First-principles data

Formula & Space group & System & Theory & Remark & Result & measured \\
\hline
platinum & - & (001) in-plane biaxial strain of -1.5% & GFN1-xTB (tight binding) & - & energy difference ΔE with respect to the unstrained lattice 0.196 meV atom⁻¹; direction-averaged in-plane stress σ$_{ip}$ (positive for tension) -0.511 GPa & - \\
HfTi$_2$NbN$_4$ & P$\bar{6}$m2 & - & WC & - & average DOS within approximately ±0.2 eV of the Fermi level 0.422 states/eV per atom & - \\
ordered Cd$_{0.5}$Hg$_{0.5}$S & Cm & - & PBEsol & - & bulk elastic modulus 61 GPa & - \\
D019 Ni$_3$Zr & P6$_3$/mmc & - & PBEsol & - & density 8.791 g/cc; average nearest-neighbor distance 2.493 Å; lattice parameter a 5.236 Å; unit-cell edge length c 4.253 Å; average distance from the Zr site to its 12 nearest neighbors 2.643 Å & density = 8.3 g/cm³, a = 5.327, c = 4.321 Å (Ni3Sn type, powder, X-ray diffraction) \\
Sr$_3$CaZn$_2$N$_4$ & Amm2 & - & LDA & doubtful & electron band mass 0.63 m0 & - \\
AlBNP & P3m1 & - & PBEsol & - & Hill shear modulus 114.8 GPa; Young's modulus (Voigt–Reuss–Hill average) 281.5 GPa; single-crystal elastic constant C11 368.6 GPa; single-crystal elastic constant C12 85.00 GPa; single-crystal elastic constant C13 60.33 GPa & - \\
rock salt barium sulfide & Fm$\bar{3}$m & - & revPBE & - & cell volume per atom 34.3 Å³ per atom & volume = 32.58 Å³/atom (diffraction) \\
Pb & Fm-3m & - & EAM (force field) & - & bulk elastic modulus 50 GPa & bulk modulus = 43 GPa (300 K) \\
LaRhSi$_3$ & I4mm & - & LDA & - & cell volume per atom 17.4 Å³ per atom & - \\
NaYSe$_2$ & R$\bar{3}$m & biaxially strained by -2.4% in the (0001) plane, cell otherwise fixed & PET-OMAD-S (machine-learned potential) & - & energy difference ΔE with respect to the unstrained lattice 10.27 meV atom⁻¹; direction-averaged in-plane stress σ$_{ip}$ (positive for tension) -2.880 GPa & - \\
TiCuAl & F$\bar{4}$3m & - & LDA & without LO-TO splitting & maximum zone-center phonon frequency (no LO-TO splitting) 321 cm^-1 & - \\
rutile germanium dioxide & - & (001) in-plane biaxial strain of -1.5% & rigid-ion Morse (force field) & - & cell volume per atom 9.2 Å³ per atom & unstrained GeO2 (P42/mnm): volume = 9.21 Å³/atom (diffraction) \\